Cu1 Pt5 (space group P$\bar{6}$2m) by r2SCAN -> density of states within about 0.2 eV of the Fermi energy 1.556 states/eV per atom, ħω_p (directional average) 5.059 eV, ω$_{p}$ (basal plane) 5.377 eV, c-axis Drude plasma frequency 4.355 eV, product of resistivity and electron mean free path, averaged over directions 6.504 10⁻¹⁶ Ω m², ab-plane ρ × λ 6.504 10⁻¹⁶ Ω m²
VHf2S2Se4 (space group C2), on the lattice of SnHf2S2Se4 by rVV10 -> net magnetization 0.12 Bohr magnetons per atom
KLaGeF6 (space group P3) by r2SCAN -> ΔE$_{f}$ -3.39 eV per atom
Ag2 Be1 Sn1 Te4 (space group I$\bar{4}$) by HISS+SOC -> calculated electronic band gap 1.28 eV
MoPtAl2 (space group P4/mmm), -3% biaxial strain in the (001) plane by HSE06 -> volume per atom 14.1 A^3/atom
Ba1 O9 Si4 (space group C2), on the lattice of PbSi4O9 by WC -> calculated electronic band gap 4.77 eV
As3 Y2 Zr1 (space group I4/mmm) by TPSS (remark: doubtful: it includes the strain energy of another functional's geometry) -> ΔE$_{f}$ -1.47 eV per atom
B2 Fe1 V1 (space group Amm2), at 10 GPa by PBEsol -> minimum optical phonon frequency ω$_{min}$ at the Γ point (imaginary modes negative) 282.9 cm-1
Zr2TiVN4 (space group I4/mmm) by r2SCAN (remark: not the ground state; doubtful) -> net magnetization 0.20 Bohr magnetons per atom
Ga2 N1 Sc6 (space group Fm$\bar{3}$m), +1% biaxial strain in the (001) plane by PET-OMat-S (machine-learned potential) -> volume per atom 19.3 A^3/atom
Al1 B4 N5 (space group I$\bar{4}$), +4.5% biaxial strain in the (001) plane by PBEsol -> energy relative to the unstrained structure 50.45 meV per atom, avg. in-plane stress (+ = tension) 25.57 GPa
Al3 As1 Ga1 Sb3 (space group Pmm2) by PET-MAD-S 1.6 (machine-learned potential) -> ΔE$_{f}$ -0.30 eV per atom
Bi2 Ca1 O6 (space group P$\bar{3}$1m) by rVV10 -> directional harmonic mean hole mass ⟨1/m$_{h}$*⟩⁻¹ 3.585 mₑ
K1 Nb1 O3 (space group R$\bar{3}$) by r2SCAN (remark: without LO-TO splitting) -> ω$_{max}$(Γ) 788 cm-1; vs experimental value: K1 Nb1 O3 (orthorhombic perovskite, Amm2): highest zone-centre phonon = 602 cm⁻¹ (ceramic, 300 K, Raman scattering)
Mo1 N1 (space group P6$_{3}$/mmc), +1.2% biaxial strain in the (10-10) plane by HSE06 (remark: without LO-TO splitting) -> ω$_{max}$(Γ) 619 cm-1
C1 Mo2 N2 Zr1 (space group I4mm), on the lattice of ZrNb2CN2 by r2SCAN+SOC -> calculated electronic band gap 0.00 eV